Calculated properties

With r2SCAN+D3(BJ), we obtain for TaMo<sub>3</sub>Se<sub>8</sub> [P-6m2] (under biaxial strain of -1.6% in the (0001) plane) a strain component in the direction normal to (0001) of 0.646 %. Calculations on C4H6N6O3 [C2/c] (+2.4% biaxial strain in the (001) plane) with rVV10 yield a volume of 10 Å³/atom. When unstrained C4H6N6O3 (C2/c) is measured, the volume is 9.76 Å³/atom (100 K, diffraction).